Computed values

Experimentally, NaCl (Fm-3m) has a formation enthalpy of -411 kJ/mol, or -2.13 eV/atom (298 K, bomb calorimetry). Calculations on rock salt sodium chloride with DFT-PBEsol yield a ΔEf of -1.86 eV atom⁻¹. With WC, we obtain for tetragonal perovskite potassium niobate (-1.5% uniaxial strain along [110]) (remark: doubtful) a hole eff. mass (directional harmonic avg.) of 1.458 mₑ. Calculations on VZr6Te2 (P-62m) with MACE-MPA-0 (machine-learned potential) yield a ΔEf of -0.45 eV atom⁻¹. With DFT-PBEsol, we obtain for rock salt hafnium nitride (Fm-3m) (remark: without LO-TO splitting) a highest phonon wavenumber at q = 0 (without LO–TO splitting) of 503 cm^-1. With DFT-PBE, we obtain for ordered AlP0.5As0.5 (P3m1) (+1.5% uniaxial strain along [11-20]) a theoretical energy gap of 1.19 eV. Experimentally, LiBr (NaCl structure, Fm-3m) at ambient pressure has a band gap of 7.95 eV. With HSE06@PBE, we obtain for B1 lithium bromide (at 3 GPa) a theoretical minimum direct band gap of 6.615 eV. Calculations on Al2CuAg (Cm) (+0.8% uniaxial strain along [001]) with vdW-DF yield a density of states N(E) averaged over approximately EF ± 0.2 eV of 0.336 states/eV per atom and an average electron speed at the Fermi level of 10.25 10⁵ m/s. Calculations on a freestanding sheet of BiCdO2Cl with WC yield an E_vac − E_CBM of 3.43 eV. As measured, CeNiSn (Pnma) at ambient pressure has a volume of 21.77 Å³/atom (diffraction). Calculations on CeNiSn (P63/mmc) (at 1 GPa) with PET-OMat-S (machine-learned potential) yield a volume per atom of 21.8 A^3/atom. With revTPSS, we obtain for lithium bismuthate (R-3c) (remark: doubtful) a hole eff. mass (directional harmonic avg.) of 2.712 mₑ. Calculations on FeVP2S6 (C2) (+1% biaxial strain in the (001) plane) with rVV10 yield a maximum distance from S to its first-shell neighbors of 2.089 Å and a strain along the (001) plane normal of -0.521 %. Calculations on MnPTe3 (C2) with rev-vdW-DF2 yield a largest on-site spin moment of 2.492 μB. With PET-OMat-S (machine-learned potential), we obtain for LaSi6 (Cmcm) a modulus of rigidity (Hill average) of 40.58 GPa, an E_Hill of 104.5 GPa, a ν (Hill average) of 0.287, a longitudinal wave speed cL in a polycrystal of 5.913 km s⁻¹, a polycrystalline transverse sound velocity of 3.229 km s⁻¹ and a θD from elastic constants of 403.7 K. Calculations on K3ClBr2 (P-6m2) with DFT-PBEsol yield a theoretical minimum direct band gap of 4.357 eV. With MS2, we obtain for Ni2AgSn (Fm-3m) a density of states N(E) averaged over approximately EF ± 0.2 eV of 0.526 states/eV per atom and an average electron speed at the Fermi level of 6.666 10⁵ m/s. With DFT-PBEsol, we obtain for PdCoFe2 (Cmmm) (-1% biaxial strain in the (010) plane) a cell parameter a of 5.472 Å, a b of 13.17 Å, a lattice constant c of 2.674 Å, a ρ of 9.546 g/cm³, an avg. NN distance rNN of 2.432 Å and a minimum first-shell coordination distance d_min of Fe of 2.254 Å. Calculations on a freestanding sheet of ordered In0.5Ga0.5S with PET-OMat-S (machine-learned potential) yield a lowest optical phonon frequency at Γ (imaginary shown as negative) of 44.98 cm^-1. In the lab, KCl (Fm-3m) at ambient pressure shows a volume of 31.08 Å³/atom (298 K, diffraction). Calculations on rock salt potassium chloride (at 8 GPa) with optB88-vdW yield a volume per atom of 24.5 A^3/atom. With DFT-PBEsol, we obtain for Ta2NbN3 (P-6) (remark: without LO-TO splitting) a highest phonon wavenumber at q = 0 (without LO–TO splitting) of 687 cm^-1. Calculations on Ga2CS (P3m1) (+3% biaxial strain in the (0001) plane) with PET-OMAD-S (machine-learned potential) yield a lowest optical phonon frequency at Γ (imaginary shown as negative) of 101.5 cm^-1. Calculations on WTeO6 (R-3) (+2% biaxial strain in the (0001) plane) with HSE06@PBE yield a theoretical energy gap of 2.94 eV. Calculations on B4N3Sb (Imm2) with PBE+D3(BJ) yield a volume per atom of 13.4 A^3/atom. With DFT-PBE, we obtain for ordered YSc0.5Al0.5N2 (R3m) a theoretical minimum direct band gap of 1.138 eV. Calculations on ordered CaCd3Si0.5Ge0.5 (P4mm) (-2.4% uniaxial strain along [001]) with DFT-PBE yield a density of states N(E) averaged over approximately EF ± 0.2 eV of 0.326 states/eV per atom. In experiments on AgF (Fm-3m), the volume is 14.89 Å³/atom (diffraction). Calculations on rock-salt AgF (Fm-3m) with DFT-PBEsol yield a volume per atom of 14.6 A^3/atom. Calculations on Ge3Si7 (Imm2) with Tersoff (force field) yield a lowest optical phonon frequency at Γ (imaginary shown as negative) of 101.9 cm^-1. With PET-MAD-S 1.6 (machine-learned potential), we obtain for CuCd2GaS4 (I-42m) (-3.6% biaxial strain in the (100) plane) a volume per atom of 21.3 A^3/atom. With DFT-PBE, we obtain for Hf3SrBa2O9 (Cmmm) an effective mass of electrons of 0.48 mₑ. Calculations on Ni6WTa (P-6m2) with optB88-vdW yield a theoretical energy gap of 0.00 eV. Calculations on GeBi2SeTe3 (R3m) with DFT-r2SCAN yield an effective mass of electrons of 0.17 mₑ. Calculations on TiZr6Te2 (P-62m) with SevenNet-0 (machine-learned potential) (remark: without LO-TO splitting) yield a highest phonon wavenumber at q = 0 (without LO–TO splitting) of 164 cm^-1. With DFT (LDA), we obtain for ReHfBa2O6 (P4/mmm) (+1.12% shear strain between [110] and [001]) a density of states N(E) averaged over approximately EF ± 0.2 eV of 0.238 states/eV per atom, a strain energy of 0.461 meV atom⁻¹ and a shear stress σs of 0.981 GPa.